Calculated properties

At the MACE-MPA-0 (machine-learned potential) level, B32 LiIn shows a cell volume per atom of 20.3 A^3/atom. In the lab, it shows a volume of 19.53 Å³/atom (diffraction). At the PBE level, VTaSi2 (#47) shows a cell volume per atom of 14.4 A^3/atom. According to PET-MAD-S 1.6 (machine-learned potential), SnSiGe2 (#122) (ε_biax = -1% in the (001) plane) has a cell volume per atom of 24.5 A^3/atom. At the PBEsol level, rock-salt LiCl (#225) (ε_biax = +4.5% in the (110) plane) shows a cell volume per atom of 17.3 A^3/atom. Measurements on unstrained LiCl (Fm-3m) find a volume of 17.00 Å³/atom (diffraction). According to PBE0@PBE, HgMgSeTe (#160) has a theoretical bandgap of 1.67 eV. According to PBE, ScTiN2 (#59) has a distance from scandium to the furthest atom in its first coordination sphere of 2.249 angstrom. According to HSE06@PBE, Na3BN2 (#14) has a theoretical bandgap of 2.89 eV. According to PBE, InScN2 (#8) (using the InGaN2 cell parameters) (remark: doubtful) has a harmonic mean of the directional hole effective masses of 1.087 m0. At the rigid-ion Morse (force field) level, MnZnSn2O6 (#146) (remark: without LO-TO splitting) shows a top zone-centre optical mode of 744 1/cm. According to PBE+D3(BJ), monoclinic Ga2O3 (ε_biax = +1.5% in the (001) plane) has a cell volume per atom of 11.1 A^3/atom. Measurements on unstrained Ga2O3 (C2/m) find a volume of 10.44 Å³/atom (273 K, diffraction). According to r2SCAN, inverse perovskite LiBaF3 (remark: without LO-TO splitting) has a top zone-centre optical mode of 380 1/cm. At the PBE level, Mg3Hg5O8 (#6) shows a theoretical bandgap of 0.00 eV. According to PBEsol, HfZrTi2O8 (#6) (sheared by +4.5% between the [001] and [010] axes) has a nearest-neighbor distance averaged over all atoms of 1.882 angstrom, a minimum first-shell coordination distance d_min of Ti of 1.787 angstrom and a distance from titanium to the furthest atom in its first coordination sphere of 2.006 angstrom. According to r2SCAN, MgZn7O8 (P3m1) has a cell volume per atom of 11.8 A^3/atom. At the r2SCAN level, BiP3Se2Te4 (Imm2) (at 4 GPa) shows a theoretical bandgap of 0.00 eV. According to PBE, NaAgSe (#139) has an enthalpy of formation of -0.59 eV per atom. According to PBEsol, Ga3Al2P3Sb2 (R3m) (on the lattice of Ga3Al2As3Sb2) (remark: doubtful) has a density of states N(E) averaged over approximately E_F ± 0.2 eV of 0.035 states/eV per atom. At the HSE06@PBE level, a sheet of Hf2PtS5Se (-1% uniaxial strain in its plane, at right angles to a shortest lattice vector) (remark: doubtful) shows an electron affinity (EA) of 4.62 eV. According to Stillinger-Weber (force field), Zn4S3Se (#156) has a bulk modulus K of 84 GPa. According to r2SCAN, a sheet of ZrMo2O8 has an ionization potential (IP) of 9.20 eV. According to MACE-MPA-0 (machine-learned potential), Ag4SrP2 (R-3m) (remark: without LO-TO splitting) has a top zone-centre optical mode of 209 1/cm. According to rSCAN, B1 BaTe has a ν_VRH of 0.251, a polycrystalline longitudinal sound velocity of 3.308 km/s, a polycrystalline transverse sound velocity of 1.908 km/s and a Θ_D (elastic) of 177.9 K. According to r2SCAN, Sn2GePb5 (P3m1) (+0.75% uniaxial strain along [0001]) has a density of states N(E) averaged over approximately E_F ± 0.4 eV of 0.248 states/eV per atom. At the HSEsol level, Nb2WVO8 (Cmm2) shows a net magnetization of 0.24 μ_B/atom. At the PW91 level, Li2Si2O5 (#37) (ε_biax = +3% in the (001) plane) shows an electron band mass of 0.56 m0. According to PBE+D3(BJ), SnZnO2 (#6) (remark: doubtful: the gap is so narrow that the bands may be inverted) has an electron band mass of 0.34 m0. At the PBE level, a sheet of CdI2 (-2% biaxial strain in its plane) shows an electron affinity (EA) of 3.86 eV. At the rSCAN level, wurtzite SiC (under uniaxial strain of -1.5% in the [0001] direction, other dimensions fixed) shows a harmonic mean of the directional hole effective masses of 0.586 m0. In experiments on unstrained SiC (6H, P63mc), the hole mass is 1 m_e. According to PET-MAD-S 1.6 (machine-learned potential), HfTa2N3 (#164) has a VRH shear modulus G of 99.71 GPa, a Hill-averaged Young's modulus of 264.5 GPa, a C11 of 380.1 GPa, a C12 of 164.8 GPa, a C13 of 209.3 GPa and a C33 of 357.7 GPa. At the PBEsol level, NaSn3 (#221) (under uniaxial strain of +2.4% in the [001] direction, other dimensions fixed) shows a nearest-neighbor distance averaged over all atoms of 3.308 angstrom, a minimum first-shell coordination distance d_min of Na of 3.308 angstrom and a distance from sodium to the furthest atom in its first coordination sphere of 3.348 angstrom. According to PBEsol, SnAl5 (#12) has a cell volume per atom of 18.1 A^3/atom. According to PBE, BiRuSc2O6 (#146) has a net magnetization of 0.10 μ_B/atom.